Formula, Symmetry, measured, Functional, Remark, E_form [eV per atom]
tetragonal Sr4CaCdP2Bi2, P4/mmm, -, r2SCAN meta-GGA, -, -0.98
monoclinic TiSn2Te5Se, Cm, -, MACE-MPA-0 (machine-learned potential), doubtful: it includes the strain energy of another functional's geometry, -0.37
monoclinic HZn2BO4, P2_1, "formation enthalpy = -3030 kJ/mol for Zn4B2H2O8 (powder, solution calorimetry in hydrochloric acid)", r²SCAN+D4, doubtful: it includes the strain energy of another functional's geometry, -1.85
monoclinic Bi4Li4Se3S, Cm, -, LAK, doubtful: it includes the strain energy of another functional's geometry, -0.75